Calculated properties

We ran r²SCAN on CoGaSn in F-43m and found that its DOS near E_F (about ±0.2 eV) is 0.647 states/eV per atom, its Fermi-surface average of v_F is 6.193 10⁵ m/s, its Hill-averaged shear modulus G_H is 44.90 GPa, its isotropic Young's modulus in the Voigt–Reuss–Hill (VRH) scheme is 119.8 GPa, its second-order elastic constant C11 is 181.2 GPa and its second-order elastic constant C12 is 89.53 GPa.

We ran rVV10 on ordered CdI0.5Cl1.5 in Cm and found that its effective mass of electrons is 0.30 m₀.

We ran GFN1-xTB (tight binding) on 1T-NbSe2 (uniaxial strain ε = +1.5% along [1-100]) and found that its frequency of the lowest Γ-point optical mode (negative values denote imaginary frequencies) is 99.39 cm⁻¹.

We ran PET-MAD-S 1.6 (machine-learned potential) on MgHf2B6 in P6/mmm and found that its Hill-averaged shear modulus G_H is 155.5 GPa, its isotropic Young's modulus in the Voigt–Reuss–Hill (VRH) scheme is 356.9 GPa, its second-order elastic constant C11 is 396.4 GPa, its second-order elastic constant C12 is 80.23 GPa, its second-order elastic constant C13 is 61.01 GPa and its second-order elastic constant C33 is 331.5 GPa.

When ordered Sn0.5Ge0.5S2 in Cmmm is calculated with SevenNet-0 (machine-learned potential), the V/N is 23.5 Å^3/atom.

We ran HSE06 on MgZrPdAl in F-43m and found that its calculated E_g is 0.00 eV.

We ran PBEsol on MgAl2HfO6 in R3 and found that its static dielectric constant is 13.1.

We ran HSE06 on Cs2SrZnI2Br4 in I4/mmm and found that its crystallographic density D_x is 4.224 g/cm³, its average nearest-neighbor distance is 2.990 angstrom, its lattice constant a is 7.962 angstrom, its cell length c is 12.31 angstrom and its Zn-site bond length averaged over the 6 nearest neighbours is 2.717 angstrom.

We ran vdW-DF2 on Li6AsO5I in F-43m (remark: without LO-TO splitting) and found that its highest Γ-point phonon frequency is 721 cm⁻¹.

When Ti4TaW3Al2 in P4mm is calculated with r²SCAN, the ρ(300 K) is 39.3 μΩ-cm.

We ran PBEsol on CsCl-type MgY and found that its lattice constant a is 3.758 angstrom, its crystallographic density D_x is 3.542 g/cm³ and its average nearest-neighbor distance is 3.255 angstrom. When it is measured, a = 3.81 Å (diffraction).

We ran HSE06 on MgCN2 in P63/mmc and found that its calculated E_g is 4.94 eV.

We ran HSE06 on Zr2MnRh in P4/mmm and found that its DOS near E_F (about ±0.4 eV) is 0.262 states/eV per atom.

We ran r2SCAN+D3(BJ)-ATM on Ca3PBr3 in Pm-3m and found that its effective mass of electrons is 0.42 m₀.

When Ti4InC2P in P-6m2 is calculated with BLYP, the V/N is 14.5 Å^3/atom.

We ran PET-OMAD-S (machine-learned potential) on Ru3Si2 in P-3m1 and found that its frequency of the lowest Γ-point optical mode (negative values denote imaginary frequencies) is 116.5 cm⁻¹.

When W3Nb in Ama2 is calculated with optB88-vdW (remark: doubtful: it includes the strain energy of another functional's geometry), the formation energy is 0.07 eV per atom.

We ran HSE06 on HfCo2Cu in P4/mmm and found that its DOS near E_F (about ±0.2 eV) is 0.203 states/eV per atom, its spin polarization near the Fermi level is -18.74 % and its largest atomic spin magnetic moment is 1.093 μ_B.

When BeCdSe2 in I-42d is calculated with r2SCAN+D4, the m_h* (harmonic average over directions) is 0.407 m₀.

We ran r2SCAN+rVV10 on LaNi4Si in Cmmm and found that its DOS near E_F (about ±0.4 eV) is 0.581 states/eV per atom.

When Zn3STe2 in P63mc is calculated with Stillinger-Weber (force field), the frequency of the lowest Γ-point optical mode (negative values denote imaginary frequencies) is 33.35 cm⁻¹.

When Cd2Zn3S2Te3 in R3m (at 1 GPa) is calculated with r²SCAN (remark: without LO-TO splitting), the highest Γ-point phonon frequency is 319 cm⁻¹.

We ran HISS on Ag2HSeI in P21/m and found that its calculated E_g is 2.00 eV.

We ran ωB97X on AgAuAl2O4 in P-6m2 (+3% strain along the [0001] axis, no transverse cell relaxation) and found that its calculated smallest valence-to-conduction band gap at the same k-point is 7.189 eV.